Relaxed structures from a DFT study of Ce on W's site in WO3 (P21/c)

They can include metastable forms and reference structures, such as a clean host or a free molecule. Learned potentials proposed many of the starting structures, and made any amorphous part.

A periodic cell (CeO48W15, charge -2), relaxed in r2SCAN with forces of up to 0.28 eV/Å left:
64
Lattice="0 -10.3897 0 10.5708 0 0.0118 5.0934 -5.1948 7.7434" pbc="T T T"
O 3.894 -6.881 0.043
O 9.322 -6.888 0.035
O 4.081 -1.723 0.013
O 9.202 -1.733 0.012
O 2.466 -10.854 1.456
O 10.017 -10.239 1.508
Ce 1.247 -9.095 1.635
O 7.694 -5.337 1.593
O 5.027 -4.919 1.616
O 4.966 -10.135 1.716
W 6.525 -9.225 1.674
O 2.391 -5.466 1.714
O 10.273 -4.922 1.692
W 1.269 -4.029 1.673
W 6.534 -3.881 1.698
O 7.584 -10.663 1.761
O 5.587 -7.485 2.13
W 3.844 -11.79 2.215
W 9.288 -11.765 2.231
O 8.091 -8.026 2.184
W 4.028 -6.543 2.248
W 9.109 -6.529 2.246
O 8.095 -2.797 2.244
O 10.82 -2.376 2.178
O 5.487 -2.334 2.208
O 2.85 -2.929 2.256
O 3.032 -8.003 2.435
O 10.719 -7.315 2.368
O 6.486 -9.396 3.826
O 6.498 -4.27 3.808
O 11.773 -4.24 3.842
O 3.749 -11.285 3.905
O 9.301 -11.307 3.938
O 8.962 -6.082 3.942
O 4.023 -6.045 3.941
O 11.776 -9.634 3.985
O 4.869 -13.165 5.369
O 7.666 -12.782 5.35
W 6.454 -9.025 5.546
O 10.204 -8.001 5.491
O 12.911 -7.623 5.469
W 6.451 -3.727 5.546
O 10.214 -13.209 5.597
O 12.87 -12.806 5.574
W 11.739 -8.995 5.614
O 4.928 -8.011 5.56
O 7.596 -7.623 5.577
W 11.745 -3.836 5.557
O 5.347 -10.601 6.031
O 7.937 -10.247 6.026
O 10.627 -5.411 6.02
O 13.223 -5.046 6.049
W 9.14 -11.626 6.089
W 14.41 -11.625 6.082
W 9.11 -6.414 6.079
W 14.44 -6.418 6.084
O 5.338 -5.375 6.14
O 7.937 -5.034 6.126
O 10.608 -10.578 6.221
O 13.234 -10.233 6.178
O 6.396 -13.674 7.396
O 11.704 -14.033 7.689
O 6.448 -8.814 7.696
O 11.709 -8.638 7.713

A periodic cell (CeO48W15, charge +2), relaxed in r2SCAN with forces of up to 0.35 eV/Å left:
64
Lattice="0 -10.3897 0 10.5708 0 0.0118 5.0934 -5.1948 7.7434" pbc="T T T"
O 6.752 -8.855 0.011
O 10.013 -8.439 0.026
O 3.803 -6.934 0.098
O 4.092 -1.715 0.092
O 9.192 -1.67 0.087
O 2.635 -10.638 1.508
O 7.719 -5.401 1.535
O 4.975 -5.113 1.595
W 6.635 -9.015 1.748
W 6.444 -4.117 1.681
W 1.294 -3.848 1.716
O 5.334 -10.358 1.77
O 8.196 -10.393 1.783
O 2.354 -5.391 1.813
O 10.278 -4.851 1.771
Ce 11.62 -9.363 1.914
O 10.809 -2.104 2.026
W 4.021 -11.74 2.137
O 5.429 -7.667 2.087
W 3.774 -6.617 2.224
O 2.788 -2.771 2.227
O 2.779 -8.075 2.337
O 8.086 -7.845 2.251
O 7.986 -2.93 2.344
O 5.416 -2.544 2.291
W 9.054 -1.545 2.289
W 9.251 -6.392 2.362
O 10.719 -7.413 2.482
O 6.605 -9.406 3.843
O 6.506 -4.459 3.786
O 11.736 -4.117 3.85
O 3.805 -11.26 3.913
O 3.948 -6.248 3.926
O 9.235 -11.499 3.992
O 9.023 -5.945 4.033
O 11.73 -9.724 4.083
O 4.918 -13.211 5.264
W 6.384 -3.84 5.441
O 7.612 -12.914 5.496
O 10.187 -7.967 5.527
O 12.936 -12.84 5.618
W 6.627 -9.089 5.572
O 12.905 -7.714 5.578
O 7.635 -7.586 5.59
W 11.867 -3.922 5.592
O 10.265 -13.239 5.749
W 11.635 -8.986 5.72
O 4.979 -8.057 5.655
W 3.842 -11.541 5.804
O 5.358 -10.608 5.991
O 7.945 -10.292 6.03
O 13.209 -5.143 5.955
W 9.195 -11.783 6.143
W 14.501 -6.583 6.109
O 5.305 -5.401 6.114
O 10.598 -5.382 6.091
W 9.067 -6.338 6.164
O 10.556 -10.605 6.287
O 13.254 -10.29 6.278
O 7.863 -5.012 6.314
O 5.972 -13.66 7.553
O 14.657 -12.292 7.741
O 6.492 -8.823 7.729
O 11.627 -8.704 7.75

A periodic cell (CeO48W15, charge -1, atomic moments summing to 0.8 μB), relaxed in r2SCAN with forces of up to 0.34 eV/Å left:
64
Lattice="0 -10.3897 0 10.5708 0 0.0118 5.0934 -5.1948 7.7434" pbc="T T T"
O 3.886 -6.888 0.026
O 4.069 -1.697 0.018
O 9.316 -6.864 0.07
O 2.492 -10.801 1.484
O 10.009 -10.229 1.507
O 7.681 -5.332 1.573
O 5.017 -4.917 1.571
W 6.52 -3.886 1.634
O 4.973 -10.139 1.744
W 6.53 -9.225 1.678
O 2.389 -5.458 1.713
O 10.268 -4.924 1.711
W 1.266 -4.029 1.67
O 7.585 -10.665 1.762
Ce 1.207 -9.136 1.763
O 5.579 -7.482 2.117
W 3.861 -11.788 2.231
W 9.269 -11.782 2.22
O 8.084 -8.012 2.192
W 4.02 -6.549 2.231
O 2.843 -2.906 2.235
O 8.083 -2.811 2.224
O 10.811 -2.371 2.164
O 5.491 -2.344 2.195
W 9.102 -6.517 2.256
O 3.012 -8.004 2.406
O 10.707 -7.33 2.402
O 6.474 -4.314 3.748
O 6.494 -9.383 3.83
O 11.785 -4.221 3.844
O 3.787 -11.344 3.942
O 9.295 -11.326 3.926
O 4.025 -6.054 3.924
O 11.778 -9.678 4.013
O 8.935 -6.061 3.952
O 7.683 -12.828 5.304
O 12.909 -7.624 5.448
W 6.511 -3.793 5.444
O 4.942 -13.201 5.508
O 10.192 -7.985 5.479
O 10.233 -13.2 5.599
O 12.902 -12.811 5.593
W 6.457 -9.027 5.55
W 11.731 -8.972 5.621
O 4.922 -8.016 5.556
O 7.587 -7.607 5.598
W 11.764 -3.835 5.561
O 5.341 -10.598 6.039
O 7.929 -10.264 6.004
O 10.611 -5.402 6.013
O 13.224 -5.058 6.033
W 9.153 -11.626 6.078
W 14.396 -11.6 6.117
W 9.11 -6.414 6.082
W 14.46 -6.419 6.074
O 5.359 -5.379 6.122
O 10.602 -10.566 6.226
O 13.236 -10.217 6.201
O 7.924 -4.993 6.158
O 6.386 -13.613 7.389
O 11.706 -14.047 7.691
O 6.439 -8.823 7.694
O 11.702 -8.606 7.671
O 14.301 -6.914 7.746

A periodic cell (CeO48W15, charge +1, atomic moments summing to 0.8 μB), relaxed in r2SCAN with forces of up to 0.60 eV/Å left:
64
Lattice="0 -10.3897 0 10.5708 0 0.0118 5.0934 -5.1948 7.7434" pbc="T T T"
O 6.558 -3.435 0.02
O 4.126 -1.667 0.035
O 9.207 -1.63 0.044
O 3.755 -6.937 0.073
O 9.423 -6.784 0.106
O 10.317 -9.231 0.245
O 2.641 -10.684 1.488
O 7.661 -5.384 1.574
O 4.93 -5.048 1.558
O 8.082 -10.439 1.748
W 6.598 -9.006 1.71
W 6.419 -4.092 1.702
W 1.292 -3.83 1.695
O 5.287 -10.298 1.765
O 2.321 -5.411 1.778
O 10.276 -4.817 1.793
O 5.445 -7.595 2.045
O 10.826 -2.059 2.001
Ce 11.695 -9.455 2.141
W 4.018 -11.728 2.231
O 8.099 -7.88 2.187
W 3.765 -6.6 2.188
O 2.82 -2.812 2.172
W 9.049 -1.526 2.25
W 9.274 -6.436 2.272
O 8.043 -2.946 2.338
O 5.476 -2.486 2.301
O 2.842 -8.095 2.363
O 10.752 -7.433 2.426
O 6.597 -9.355 3.808
O 6.462 -4.408 3.754
O 11.764 -4.06 3.827
O 9.243 -11.449 3.95
O 3.82 -11.3 3.919
O 3.931 -6.197 3.886
O 9.021 -6.017 3.96
O 11.723 -9.838 4.228
O 4.897 -13.221 5.439
W 6.39 -3.831 5.426
O 7.572 -12.877 5.49
W 6.571 -9.084 5.543
O 10.18 -7.984 5.527
O 12.873 -7.646 5.535
O 12.914 -12.78 5.644
O 4.923 -8.068 5.599
O 7.598 -7.585 5.611
W 11.86 -3.872 5.572
O 10.245 -13.199 5.701
W 11.666 -8.952 5.804
O 13.241 -5.08 5.93
O 5.367 -10.604 5.981
O 7.94 -10.272 5.985
O 5.358 -5.463 5.993
O 10.61 -5.359 6.005
W 9.186 -11.731 6.133
W 14.4 -11.559 6.145
W 14.493 -6.548 6.056
W 9.078 -6.342 6.113
O 7.878 -4.988 6.22
O 13.254 -10.199 6.291
O 10.543 -10.588 6.376
O 6.058 -13.978 7.638
O 11.801 -14.038 7.713
O 6.451 -8.816 7.702

A periodic cell (CeO48W15, charge -1, atomic moments summing to 0.9 μB), relaxed in r2SCAN with forces of up to 0.25 eV/Å left:
64
Lattice="0 -10.3897 0 10.5708 0 0.0118 5.0934 -5.1948 7.7434" pbc="T T T"
O 3.906 -6.859 0.029
O 4.095 -1.688 0.032
O 9.205 -1.71 0.011
O 9.279 -6.803 0.087
O 2.494 -10.793 1.509
O 10.04 -10.22 1.518
Ce 1.223 -9.074 1.616
O 7.673 -5.307 1.613
O 5.015 -4.894 1.58
W 6.522 -3.857 1.634
W 6.538 -9.211 1.689
O 2.39 -5.447 1.722
O 10.267 -4.908 1.74
W 1.268 -4.019 1.682
O 7.603 -10.646 1.774
O 4.981 -10.128 1.767
O 5.583 -7.471 2.124
W 3.863 -11.777 2.24
W 9.284 -11.767 2.228
O 8.08 -7.994 2.195
W 4.034 -6.526 2.236
O 2.856 -2.901 2.229
O 8.091 -2.791 2.232
O 10.823 -2.358 2.168
O 5.504 -2.323 2.2
W 9.101 -6.5 2.275
O 3.007 -7.977 2.372
O 10.694 -7.325 2.406
O 6.507 -9.362 3.842
O 6.461 -4.27 3.793
O 9.312 -11.314 3.934
O 11.772 -9.608 3.948
O 4.034 -6.051 3.934
O 11.802 -4.202 3.854
O 3.797 -11.361 3.959
O 8.93 -6.054 3.975
O 7.717 -12.825 5.321
O 12.909 -7.605 5.438
O 4.923 -13.213 5.539
O 10.192 -7.984 5.487
W 6.587 -3.816 5.503
O 10.245 -13.193 5.614
O 12.902 -12.793 5.615
W 6.468 -9.025 5.566
W 11.757 -8.975 5.578
O 4.921 -8.019 5.57
O 7.584 -7.591 5.631
W 11.785 -3.83 5.574
O 5.355 -10.597 6.045
O 7.946 -10.25 6
O 10.615 -5.397 6.014
O 13.233 -5.048 6.037
W 9.18 -11.615 6.077
W 14.404 -11.588 6.126
W 9.145 -6.444 6.088
W 14.473 -6.421 6.08
O 5.373 -5.392 6.144
O 10.632 -10.557 6.204
O 13.248 -10.187 6.158
O 7.937 -4.989 6.197
O 6.202 -13.497 7.317
O 11.706 -14.048 7.699
O 6.433 -8.825 7.702
O 11.71 -8.601 7.668

A periodic cell (CeO120W39, charge -2), relaxed in r2SCAN with forces of up to 0.13 eV/Å left:
160
Lattice="5.0934 -10.3897 7.7434 -10.3788 -5.1948 -7.7494 5.4774 -10.3897 -7.7316" pbc="T T T"
Ce -3.659 -14.338 -13.847
O -1.049 -16.572 -11.56
O -3.721 -14.778 -11.5
O -6.468 -11.279 -11.536
W 1.551 -14.192 -9.962
O -2.567 -12.81 -9.964
O 0.024 -18.408 -9.922
O -2.573 -18.012 -9.947
W -3.741 -14.193 -9.853
O -5.269 -13.181 -9.922
O 0.017 -13.198 -9.925
W -1.054 -22.009 -9.406
O -2.235 -20.609 -9.396
W -1.057 -16.799 -9.408
O 0.46 -15.803 -9.444
W -6.364 -11.607 -9.399
W -1.057 -11.602 -9.402
O -4.848 -10.598 -9.448
O 0.463 -10.598 -9.367
O -7.54 -10.212 -9.369
O -2.233 -10.223 -9.445
O -4.851 -15.787 -9.3
O -2.221 -15.41 -9.344
O 1.534 -19.185 -7.787
O 1.519 -13.968 -7.814
O -3.775 -8.782 -7.83
O -6.32 -6.919 -7.752
O -1.088 -22.448 -7.704
O -1.088 -17.247 -7.705
O -3.762 -13.913 -7.73
O 4.121 -12.105 -7.725
O -6.399 -12.043 -7.697
O -1.158 -12.03 -7.702
O 4.891 -10.245 -6.168
O -7.867 -5.664 -6.235
O -0.114 -20.518 -6.071
W 1.445 -19.6 -6.078
O -2.656 -15.772 -6.076
O 2.601 -15.788 -6.058
O -0.067 -15.376 -6.07
O 5.201 -15.376 -6.059
W 1.466 -14.347 -6.096
O -5.379 -10.177 -6.1
O -0.14 -10.132 -6.098
W -3.865 -9.155 -6.111
W 1.436 -9.209 -6.073
O 2.611 -21.005 -6.026
W -3.832 -14.392 -6.01
O 2.466 -10.669 -5.99
O -2.699 -10.577 -6.045
O -5.336 -4.997 -6.048
O -2.301 -18.363 -5.571
O 2.987 -18.392 -5.552
O 0.401 -17.97 -5.559
W -1.127 -16.968 -5.551
O 2.944 -13.211 -5.561
O 0.352 -12.766 -5.611
O -2.295 -7.992 -5.571
O -4.86 -7.59 -5.601
O 0.376 -7.56 -5.568
W -1.241 -22.121 -5.489
W 4.11 -16.973 -5.534
O -2.319 -13.153 -5.501
O -4.929 -12.766 -5.521
O 5.674 -12.798 -5.528
W -6.443 -11.762 -5.532
W 4.149 -11.78 -5.509
W -1.174 -11.748 -5.538
O -7.524 -8.14 -5.492
O 2.962 -7.996 -5.541
W -6.496 -6.634 -5.539
W -1.158 -6.587 -5.536
O 3.205 -23.58 -5.361
O 0.343 -22.931 -5.38
O 1.423 -19.836 -3.935
O -3.88 -14.654 -3.949
O 6.682 -14.658 -3.899
O 1.389 -14.618 -3.93
O -3.888 -9.427 -3.931
O 1.366 -9.414 -3.913
O -3.895 -4.223 -3.937
O 4.192 -21.652 -3.8
O -1.201 -16.558 -3.844
O 4.076 -16.568 -3.822
O 4.096 -11.379 -3.789
O -6.536 -11.278 -3.845
O -1.135 -11.304 -3.838
O -1.212 -6.178 -3.821
O -5.492 -13.156 -2.36
O -2.711 -12.777 -2.394
O -0.164 -18.404 -2.257
W 1.35 -19.4 -2.23
W 6.649 -19.408 -2.191
O 5.112 -18.406 -2.157
O -2.762 -18.014 -2.211
O 2.516 -18.011 -2.202
O 7.788 -17.997 -2.187
W 1.359 -14.211 -2.22
W 6.651 -14.215 -2.199
W -3.929 -14.122 -2.2
O -0.161 -13.199 -2.179
O 5.124 -13.2 -2.171
O 2.519 -12.824 -2.203
W -3.93 -9.014 -2.225
W 1.348 -9.018 -2.2
O -0.176 -8.009 -2.159
O -2.772 -7.616 -2.203
O 2.508 -7.622 -2.189
W 1.364 -3.815 -2.212
O -0.162 -2.807 -2.209
O -2.773 -2.417 -2.244
O 8.144 -20.611 -1.688
W -1.246 -16.798 -1.686
W 4.038 -16.811 -1.662
O -5.035 -15.771 -1.669
O 0.284 -15.807 -1.703
O 5.554 -15.803 -1.665
O -2.411 -15.421 -1.699
O 2.874 -15.416 -1.706
W -1.256 -11.617 -1.677
O -5.02 -10.604 -1.691
O -2.424 -10.224 -1.708
O 2.853 -10.23 -1.701
W -1.258 -6.411 -1.672
O 0.257 -5.401 -1.682
O -2.426 -5.016 -1.706
W 4.037 -11.617 -1.646
O 0.263 -10.594 -1.644
O -3.943 -13.717 -0.348
O 1.329 -13.983 -0.063
O 6.577 -13.914 -0.054
O 1.377 -8.728 -0.051
O 6.641 -19.17 -0.036
O 3.96 -17.21 0.048
O -1.357 -12.045 0.026
O -1.327 -6.82 0.037
O 1.316 -3.545 -0.035
O 3.922 -12.055 0.057
O 7.675 -15.738 1.624
O -0.252 -10.116 1.608
O 2.38 -5.442 1.638
O 2.433 -15.764 1.691
O 5.015 -15.352 1.686
W 1.248 -14.38 1.653
W 6.52 -14.33 1.652
O 2.415 -10.572 1.698
O 5.017 -10.184 1.66
W 1.277 -9.142 1.654
W 1.262 -4.006 1.662
O 0.293 -12.695 2.132
O 2.814 -13.195 2.219
O 5.478 -12.745 2.195
W 3.917 -11.772 2.212
W -1.274 -11.737 2.235
O 2.793 -7.985 2.231
O 0.189 -7.557 2.164
O 6.517 -14.629 3.826
O 1.194 -9.424 3.828
O 3.887 -11.34 3.916
W 3.859 -11.607 6.073

A periodic cell (CeO120W39), relaxed in r2SCAN:
160
Lattice="5.0934 -10.3897 7.7434 -10.3788 -5.1948 -7.7494 5.4774 -10.3897 -7.7316" pbc="T T T"
Ce -3.681 -14.306 -13.931
O -1.069 -16.525 -11.561
O -3.721 -14.715 -11.602
O -6.426 -11.274 -11.512
W 1.598 -14.208 -9.951
O -2.565 -12.782 -9.994
O -0.006 -18.385 -9.924
O -2.616 -17.951 -9.926
W -3.743 -14.172 -9.94
O -5.272 -13.167 -9.943
O 0.028 -13.208 -9.922
O -2.242 -20.522 -9.4
W -1.061 -16.764 -9.406
O -4.843 -15.76 -9.364
O 0.467 -15.786 -9.446
O -2.224 -15.371 -9.395
W -0.997 -11.667 -9.41
W -6.355 -11.581 -9.382
O -4.825 -10.599 -9.423
O 0.474 -10.595 -9.379
O -7.519 -10.18 -9.372
O -2.195 -10.223 -9.427
W -1.127 -21.91 -9.344
O 1.505 -19.161 -7.776
O 1.515 -13.96 -7.8
O -3.749 -13.892 -7.811
O -3.793 -8.781 -7.8
O -1.094 -17.192 -7.699
O 4.135 -12.074 -7.705
O -6.409 -12.006 -7.677
O -1.14 -12.039 -7.706
O -6.287 -6.943 -7.727
O -1.217 -22.309 -7.639
O -7.852 -5.572 -6.281
O 4.936 -10.217 -6.161
W 1.441 -19.58 -6.068
O -2.661 -15.744 -6.091
W -3.826 -14.367 -6.118
W 1.466 -14.335 -6.082
O -0.137 -10.135 -6.081
W 1.43 -9.195 -6.063
W -3.863 -9.137 -6.075
O 2.608 -20.975 -6.034
O -0.114 -20.49 -6.017
O 2.605 -15.766 -6.037
O -0.071 -15.355 -6.04
O 5.206 -15.366 -6.027
O -2.702 -10.56 -6.033
O 2.488 -10.634 -5.995
O -5.384 -10.166 -6.02
O -5.327 -4.972 -6.042
O -2.308 -18.33 -5.582
O 2.946 -13.183 -5.552
O -4.907 -12.767 -5.574
O 0.345 -12.753 -5.596
O -2.311 -7.971 -5.562
O -4.886 -7.567 -5.57
O 0.363 -7.552 -5.558
O 3.152 -23.552 -5.452
O 0.323 -22.946 -5.461
W -1.266 -22.097 -5.472
O 2.981 -18.369 -5.537
O 0.393 -17.948 -5.523
W 4.109 -16.958 -5.51
W -1.125 -16.948 -5.532
O -2.334 -13.152 -5.518
O 5.664 -12.777 -5.517
W -6.416 -11.768 -5.493
W 4.145 -11.766 -5.501
W -1.18 -11.743 -5.526
O -7.56 -8.061 -5.486
O 2.939 -7.969 -5.503
W -6.495 -6.591 -5.531
W -1.162 -6.569 -5.519
O -3.927 -14.687 -3.972
O 1.465 -19.843 -3.905
O 1.396 -14.588 -3.91
O 6.665 -14.607 -3.876
O -3.89 -9.403 -3.903
O 1.365 -9.402 -3.899
O -3.862 -4.21 -3.928
O 4.171 -21.669 -3.803
O 4.077 -16.559 -3.796
O -1.231 -16.546 -3.817
O -6.423 -11.446 -3.751
O -1.161 -11.323 -3.821
O 4.075 -11.339 -3.791
O -1.224 -6.174 -3.803
O -2.71 -12.844 -2.376
W -3.682 -14.351 -2.268
W 1.478 -19.477 -2.193
W 6.665 -19.396 -2.173
O -0.143 -18.447 -2.236
O -2.781 -17.964 -2.151
O 2.529 -18.01 -2.174
O 7.865 -18.005 -2.171
W 1.36 -14.172 -2.204
W 6.596 -14.133 -2.185
O -0.179 -13.198 -2.167
O 5.066 -13.167 -2.191
O 2.495 -12.773 -2.188
W -3.956 -8.992 -2.199
W 1.352 -8.982 -2.195
O -0.194 -8.003 -2.156
O -2.788 -7.603 -2.16
O 2.497 -7.585 -2.184
W 1.358 -3.799 -2.185
O -0.177 -2.815 -2.184
O -2.766 -2.402 -2.221
O 5.155 -18.371 -2.137
O -5.401 -13.304 -1.789
O 8.168 -20.598 -1.668
W -1.113 -16.971 -1.685
O -4.97 -15.822 -1.655
O 0.27 -15.809 -1.691
O 5.555 -15.763 -1.652
O 2.863 -15.399 -1.694
W -1.247 -11.587 -1.674
O -5.04 -10.59 -1.653
O -2.447 -10.234 -1.706
O 2.849 -10.177 -1.673
W -1.246 -6.415 -1.655
O 0.267 -5.4 -1.683
O -2.411 -5.002 -1.689
W 4.047 -16.772 -1.646
O -2.364 -15.404 -1.617
W 4.022 -11.562 -1.645
O 0.259 -10.581 -1.634
O -4.523 -13.448 -0.615
O 1.33 -13.961 -0.058
O 6.641 -19.155 -0.026
O 6.545 -13.897 -0.047
O -1.361 -12.036 0.025
O 1.355 -8.702 -0.044
O 1.324 -3.57 -0.007
O 3.972 -17.179 0.061
O 3.943 -12.009 0.052
O -1.311 -6.801 0.057
O 5.02 -10.152 1.62
O -0.256 -10.111 1.622
O 2.436 -15.744 1.697
O 7.661 -15.699 1.689
O 5.01 -15.327 1.727
W 1.257 -14.36 1.657
W 6.502 -14.291 1.67
O 2.415 -10.543 1.698
W 1.269 -9.117 1.659
O 2.409 -5.41 1.749
W 1.264 -3.996 1.698
O 2.813 -13.155 2.216
O 0.272 -12.695 2.155
O 5.478 -12.708 2.204
W -1.275 -11.721 2.226
W 3.915 -11.732 2.22
O 2.797 -7.971 2.227
O 0.188 -7.548 2.188
O 6.528 -14.572 3.85
O 1.21 -9.405 3.848
O 3.9 -11.306 3.925
W 3.871 -11.599 6.091

A periodic cell (CeO120W39, charge +2), relaxed in r2SCAN with forces of up to 0.12 eV/Å left:
160
Lattice="5.0934 -10.3897 7.7434 -10.3788 -5.1948 -7.7494 5.4774 -10.3897 -7.7316" pbc="T T T"
Ce -3.772 -14.494 -13.638
O -1.004 -16.535 -11.543
O -3.764 -14.856 -11.461
O -6.366 -11.19 -11.477
O -2.553 -12.844 -9.955
O 0.07 -18.384 -9.92
O -2.537 -18.029 -9.925
W 1.549 -14.203 -9.933
O -5.245 -13.154 -9.902
O 0.041 -13.19 -9.907
W -1.017 -21.938 -9.763
W -3.744 -14.187 -9.808
O -2.195 -20.645 -9.381
W -1.046 -16.809 -9.363
O 0.47 -15.789 -9.381
W -6.349 -11.554 -9.392
W -1.048 -11.592 -9.399
O -4.835 -10.565 -9.383
O -2.231 -10.229 -9.432
O -4.874 -15.78 -9.267
O -2.225 -15.432 -9.313
O -7.514 -10.183 -9.336
O -0.343 -24.026 -7.783
O -0.851 -22.69 -7.806
O 1.565 -19.153 -7.789
O 1.541 -13.966 -7.763
O -3.772 -13.892 -7.759
O -3.731 -8.741 -7.802
O -1.09 -17.303 -7.677
O -6.399 -12.03 -7.659
O -1.114 -12.021 -7.694
O 4.143 -11.99 -7.665
O -6.356 -6.905 -7.719
O -0.129 -15.421 -6.151
O -7.821 -5.501 -6.23
O -0.049 -20.524 -6.082
W 1.52 -19.541 -6.079
O -2.665 -15.81 -6.137
W -3.798 -14.434 -6.065
W 1.377 -14.45 -6.082
O -2.559 -10.51 -6.067
O 0.176 -10.291 -6.058
O -5.3 -10.193 -6.1
W -3.804 -9.154 -6.097
W 1.49 -9.055 -6.051
O -5.294 -5 -6.056
O 2.629 -20.986 -6.047
O 2.578 -15.812 -6.034
O 5.188 -15.278 -5.996
O 3.03 -10.373 -6.022
O 5.686 -12.467 -5.65
W -6.418 -11.797 -5.671
O 3.009 -18.366 -5.557
O -2.324 -13.156 -5.551
O -4.873 -7.589 -5.579
O 0.391 -7.623 -5.619
O 3.095 -23.604 -5.543
O -2.31 -18.384 -5.497
O 0.4 -17.973 -5.511
W -1.138 -17.018 -5.515
W 4.165 -16.925 -5.524
O -4.943 -12.788 -5.511
O 0.357 -12.848 -5.55
W 3.958 -11.887 -5.463
W -1.142 -11.786 -5.545
O -7.582 -8.002 -5.483
O -2.288 -7.964 -5.515
O 3.013 -7.845 -5.514
W -6.429 -6.587 -5.512
W -1.211 -6.521 -5.539
W -1.132 -22.022 -5.423
O 2.937 -13.308 -5.403
O 0.389 -22.997 -5.325
O -3.781 -14.704 -3.997
O 1.428 -19.827 -3.916
O 1.33 -14.684 -3.917
O 6.678 -14.573 -3.9
O -6.536 -11.223 -3.892
O -3.856 -9.421 -3.933
O 1.489 -9.395 -3.91
O -3.884 -4.222 -3.906
O 4.104 -21.749 -3.817
O 4.103 -16.557 -3.809
O -1.216 -16.507 -3.835
O -1.175 -11.358 -3.843
O 4.067 -11.384 -3.77
O -1.136 -6.15 -3.829
O -5.429 -13.169 -2.533
W -3.926 -14.201 -2.312
W 1.366 -19.368 -2.22
W 6.649 -19.395 -2.204
O -0.14 -18.356 -2.224
O -2.748 -17.998 -2.22
O 2.552 -18.006 -2.203
O 7.838 -18.015 -2.205
W 1.35 -14.219 -2.221
W 6.624 -14.176 -2.184
O -0.156 -13.189 -2.177
O 5.129 -13.179 -2.158
O -2.737 -12.848 -2.219
O 2.52 -12.837 -2.216
W -3.876 -8.978 -2.233
W 1.382 -8.982 -2.203
O -0.134 -7.982 -2.186
O -2.713 -7.602 -2.221
O 2.548 -7.586 -2.171
W 1.357 -3.791 -2.212
O -0.154 -2.79 -2.191
O -2.746 -2.425 -2.18
O 5.143 -18.38 -2.142
O 5.559 -20.975 -1.661
O 8.142 -20.611 -1.695
O 5.567 -15.781 -1.656
O -5.036 -15.75 -1.702
O 2.862 -15.42 -1.696
W -1.221 -11.6 -1.669
O -4.997 -10.605 -1.742
O 0.276 -10.573 -1.691
O -2.412 -10.229 -1.707
W -1.217 -6.385 -1.653
O 0.3 -5.381 -1.659
O -2.396 -5.017 -1.7
W -1.267 -16.786 -1.643
W 4.047 -16.791 -1.648
O 0.244 -15.77 -1.646
O -2.472 -15.401 -1.593
W 4.009 -11.595 -1.616
O 2.85 -10.21 -1.645
O -4.379 -13.591 -0.265
O 6.698 -19.146 -0.031
O 1.357 -13.964 -0.036
O 6.616 -13.921 -0.049
O -1.287 -12.008 0.038
O 1.358 -8.74 -0.039
O 1.308 -3.493 -0.027
O 3.965 -17.2 0.058
O 3.901 -12.064 0.076
O -1.285 -6.785 0.055
O 7.771 -15.719 1.594
W 6.556 -14.358 1.65
O -0.265 -10.148 1.645
O 2.391 -5.328 1.63
O 2.464 -15.753 1.74
O 5.078 -15.402 1.666
W 1.242 -14.313 1.676
O 2.431 -10.555 1.719
O 5.039 -10.187 1.661
W 1.248 -9.178 1.659
W 1.28 -3.92 1.675
O 2.807 -13.188 2.244
O 5.478 -12.776 2.186
O 0.25 -12.731 2.159
W -1.345 -11.771 2.207
W 3.938 -11.786 2.223
O 2.779 -7.935 2.216
O 0.201 -7.542 2.167
O 6.521 -14.638 3.834
O 1.194 -9.396 3.816
O 3.906 -11.355 3.923
W 3.832 -11.601 6.09
